Simulation summary

## ZnHg2MgSe4 (C2)
N12 results
calculated band gap: 0.5 eV

## Cs2SbF6 (Fm-3m)
DFT (PBEsol) results
remark: doubtful: the average over energy may be far from the value at the Fermi level itself, and can even change the other way
density of states within about 0.2 eV of the Fermi level: 0.508 states/eV per atom

## Pd7Cd (Fm-3m)
PBEsol+DMFT results
calculated band gap: 0.0 eV

## kesterite Cu2ZnSiS4 (I-4)
HSE12s results
remark: doubtful
hole mass (harmonic mean over directions): 1.188 m_e

## C5H4N2O2 (P21/m)
HSE06+D3(BJ) results
calculated smallest direct gap: 4.364 eV

## NbHfS2Te2 (P3m1)
vdW-DF results
remark: doubtful: it includes the strain energy of another functional's geometry
formation energy: -1.0 eV per atom

## InFe2Ti (P4/mmm)
PBEsol+DMFT results
largest lasting moment of a d shell in the paramagnet: 0.667 μB
largest instantaneous moment of a d shell: 1.836 μB
mass enhancement of the quasiparticles: 1.939

## IrAgS2 (P-3m1)
MACE-MPA-0+D3(BJ) (machine-learned potential) results
remark: without LO-TO splitting
highest zone-center phonon: 310 cm⁻¹

## TaCo4Cu (F-43m), +4.5% biaxial strain in the (001) plane, other dimensions held
DFT-LDA results
density of states within about 0.2 eV of the Fermi level: 1.472 states/eV per atom
spin polarisation near the Fermi level: -57.29 %
largest spin moment on one atom: 0.994 μB

## NiCo2Ru2 (I4mm)
DFT (PBEsol) results
lowest optical phonon at the zone centre (negative if imaginary): 118.7 cm⁻¹

## MnAg7 (I4/mmm)
DFT (r2SCAN) results
remark: doubtful: it includes the strain energy of another functional's geometry
formation energy: 0.0 eV per atom

## Cu4Sc3 (I4/mmm), +1.6% biaxial strain in the (001) plane
DFT (r2SCAN) results
density of states within about 0.2 eV of the Fermi level: 0.484 states/eV per atom
spin polarisation near the Fermi level: 26.68 %
largest spin moment on one atom: 0.323 μB
energy relative to the unstrained cell: 2.958 meV/atom
mean in-plane stress, positive in tension: 1.872 GPa

## Al2GaIn2N5 (I-4m2)
PET-OMAD-S (machine-learned potential) results
volume: 13 Å³ per atom

## Sn2GeSe3 (C2/c)
hybrid DFT (HSE06) results
calculated band gap: 0.0 eV

## ReMoW2Se8 (Imm2), +3% biaxial strain in the (010) plane
optB88-vdW results
density of states within about 0.4 eV of the Fermi level: 0.299 states/eV per atom

## Ga2In3As3Sb2 (I-4m2), -2.4% uniaxial strain along [100]
TM results
volume: 28 Å³ per atom

## SnAlSc6 (P4/mmm), +1.5% shear strain between [001] and [100]
DFT (r2SCAN) results
calculated band gap: 0.0 eV

## Ag2RuO2F4 (C2/m), -1% biaxial strain in the (010) plane
PET-OMat-S (machine-learned potential) results
remark: doubtful: it relaxed to a cell whose proportions differ from the given one's by over 8%
volume: 18 Å³ per atom

## AlB2-type plutonium diboride (P6/mmm), +1% uniaxial strain along [0001]
DFT-LDA results
remark: not the ground state
volume: 11 Å³ per atom
observed: unstrained PuB2 (P6/mmm): volume 11.57 Å³/atom (diffraction)

## VSSe (Cm)
r²SCAN+D3(BJ) results
volume: 19 Å³ per atom

## Bi3S4 (R-3m)
rVV10+SOC results
density of states within about 0.2 eV of the Fermi level: 0.374 states/eV per atom

## La4SnSiGe4 (P4/m)
SCAN results
remark: doubtful: it includes the strain energy of another functional's geometry
formation energy: -0.8 eV per atom

## alpha-Bi2SeO5
r²SCANh results
calculated smallest direct gap: 4.047 eV

## Ag2MgSnSTe3 (Cc)
DFT (r2SCAN) results
mean distance from the Mg site to its 4 nearest neighbours: 2.728 Å